First-principles data

Formula  Symmetry  Case  observed  Theory  Result
IrGaS  Pmn21  -  -  r2SCAN  formation energy per atom -0.52 eV per atom
PdTeSe  Pmn21  -  -  MACE-MPA-0 (machine-learned potential)  formation energy per atom -0.32 eV per atom
Ruddlesden–Popper Sr4Ti3O10  -  +0.5% isotropic strain within the (001) plane  unstrained Sr4Ti3O10 (I4/mmm): electronic permittivity = 4.7 (powder, infrared reflectivity fit)  PBEsol  softest optical mode frequency at q = 0 (negative if unstable) -54.90 cm-1; relative permittivity ε_r (electronic contribution, averaged over directions) 5.655; directionally averaged long-wavelength refractive index 2.378; n_e − n_o -0.043
LaFClI  R3m  -  -  PBEsol+D3  hole effective mass m_h* harmonically averaged over directions 0.785 mₑ
NaSrInF6  P312  -  -  PBEsol  K_0 50 GPa
Ta10VMo  I4/mmm  -  -  SOGGA  theoretical VBM–CBM gap 0.00 eV
Ba3SrCa2F6  C2/m  -  -  PBEsol  formation energy per atom -2.90 eV per atom
Ga3AlN3P  P3m1  -  -  r2SCAN  electronic DOS in a window of about ±0.2 eV centered on the Fermi energy 0.052 states/eV per atom